First-principles data

compound; symmetry; system; experimental value; functional; remark; work function [eV]
AlCo2Nb; P4/mmm; (110) facet, 4.0-Å-thick slab; -; DFT-PBEsol; -; 4.0
fcc Pd; -; (111) facet, 13.4-Å-thick slab; work function = 5.55 eV ((111) face); DFT-PBE; -; 5.1
C3NbTa2; P-3m1; (10-10) facet, 5.5-Å-thick slab; -; DFT-r2SCAN; -; 4.3
C2TaZr; R-3m; (10-10) facet, 5.6-Å-thick slab; -; DFT-PBE; -; 4.1
Si3TiV4; I4/mcm; (101) facet, 6.3-Å-thick slab; -; DFT-PBE; -; 4.0
Co2Mn; P-3m1; (0001) facet, 6.0-Å-thick slab; -; DFT (LDA); doubtful; 5.2
ordered Mg0.5Zn0.5O; R-3m; (11-20) facet, 4.6-Å-thick slab; -; PBE+D3(BJ); -; 4.2
B2 RuAl; Pm-3m; (110) surface, 4.2 Å film; -; DFT-PBEsol; -; 4.8